Calculated properties

## Sc2WN4 [Fddd]
PET-MAD-S 1.6+D3(BJ) (machine-learned potential) results
cell volume per atom: 12.9 Å³ per atom

## As₂Ga₃InSb₂ [Pmm2]
r2SCAN meta-GGA results
cell volume per atom: 27.2 Å³ per atom

## RuCoNiAl3 [P4mm], -2% biaxial strain in the (110) plane
HSE06 hybrid DFT results
cell volume per atom: 11.7 Å³ per atom

## AlSb [P4₂/mnm], -1.5% uniaxial deformation along [110]
r2SCAN meta-GGA results
cell volume per atom: 30.9 Å³ per atom
expt.: unstrained AlSb (F-43m): volume = 28.86 Å³/atom (diffraction)